orthorhombic Ca3AsN: theory against experiment

Volume: calculated: r²SCAN 21.33 Å³/atom; r²SCANh 21.33 Å³/atom; PBEsol 20.93 Å³/atom; HSE06 21.41 Å³/atom; PET-MAD-S 1.6 (machine-learned potential) 21.31 Å³/atom; PET-OMat-S (machine-learned potential) 21.71 Å³/atom; SevenNet-0 (machine-learned potential) 21.76 Å³/atom; r²SCAN+rVV10 21.12 Å³/atom; MACE-MPA-0 (machine-learned potential) 21.57 Å³/atom; PBE 21.66 Å³/atom | expt.: 21.54 Å³/atom (diffraction); 21.59 Å³/atom (diffraction); 21.45 Å³/atom (diffraction)